Computed values

O2 Si1 (P2_1, monoclinic) by r²SCAN → mean atomic volume 14.9 Å3/atom [experiment: O2 Si1 (P3221): volume 12.55 Å³/atom (diffraction)]
Rh5Al (P4/mmm) by r²SCAN → electrical resistivity at 300 K 14.0 μΩ-cm
Br1 Cl4 I1 Tl2 Zr1 (Cm, monoclinic) by HSE06 → calculated smallest direct gap 3.657 eV
Cd1 Mg2 O3 (Cmcm, orthorhombic) by PBEsol → calculated band gap 1.01 eV
Cu1 Fe3 (I4/mmm, tetragonal) by r2SCAN+rVV10 → DOS near E_F (about ±0.2 eV) 0.589 states/eV per atom, average band velocity magnitude at E_F 4.378 10⁵ m/s, DOS spin polarization near E_F -54.57 %, largest local spin magnetic moment μ_spin 2.901 μ_B
Bi1 Cs1 F4 Fr2 H2 (I4/mmm, tetragonal) by PBEsol → hole effective mass (harmonic mean over directions) 0.590 mₑ
Ge1 Si1 Ta2 (P2/m, monoclinic) by PET-OMAD-S (machine-learned potential) → enthalpy of formation -0.21 eV/atom
N2 Se1 Ti2 (P-3m1, trigonal) by HSE06 (remark: doubtful: it includes the strain energy of another functional's geometry) → enthalpy of formation -1.45 eV/atom